Compound  Symmetry  System  Method  Remark  Result  measured
HfTa2MoC4  R3m  +1.5% uniaxial strain along [1-100]  WC  -  density of states within about 0.2 eV of the Fermi energy 0.328 states/eV per atom  -
Ag1 Pt7  Fm-3m  -  PET-OMat-S (machine-learned potential)  -  wavenumber of the lowest-lying optical phonon at the Brillouin zone centre (negative if imaginary) 80.13 1/cm  -
Cl6 Pb2 Sr1  I4/mmm  -  PET-OMAD-S (machine-learned potential)  -  wavenumber of the lowest-lying optical phonon at the Brillouin zone centre (negative if imaginary) -125.9 1/cm  -
BaSrAl8  Cmmm  -  PBE+D3(BJ)  doubtful: it includes the strain energy of another functional's geometry  heat of formation -0.20 eV per atom  -
Ag3 Ge2 Zn3  Pmm2  -  PET-OMat-S (machine-learned potential)  -  average volume per atom 17.2 Å³/atom  -
SiGe  Cm  -  HSE06 hybrid DFT  -  theoretical band gap 1.13 eV  Si0.5Ge0.5 (alloy, amorphous): optical gap 1.45 eV (film, hydrogenated a-Si,Ge:H, about 50 at.% Ge, glow discharge, Tauc plot)
rhombohedral LiNbO3  R3c  -  PET-OMAD-S (machine-learned potential)  -  wavenumber of the lowest-lying optical phonon at the Brillouin zone centre (negative if imaginary) 155.7 1/cm  -
laffittite (AgHgAsS3)  -  -  DFT (PBE)  -  average volume per atom 23.6 Å³/atom  volume 21.86 Å³/atom (diffraction)